At the revTPSS level, Cd4Zn2Al (I4/mmm) shows a computed electronic band gap of 0.00 eV.

Experimentally, unstrained LaScO3 (Pnma) has a band gap of 6.0 eV (onset of optical conductivity). At the SCAN+rVV10 level, orthorhombic LaScO3 (Pnma, orthorhombic) (+1.6% biaxial strain in the (001) plane) shows a computed electronic band gap of 4.57 eV.

At the DFT-r2SCAN level, tetragonal intermetallic Ca2AgAl7 (P-4m2, tetragonal) (on the lattice of La2AgAl7) shows a computed electronic band gap of 0.00 eV.

At the HSE06+D3(BJ) level, rhombohedral TaS2 (tantalum sulfide) (R-3m, rhombohedral) (-0.8% uniaxial strain along [1-100]) shows a computed electronic band gap of 0.00 eV.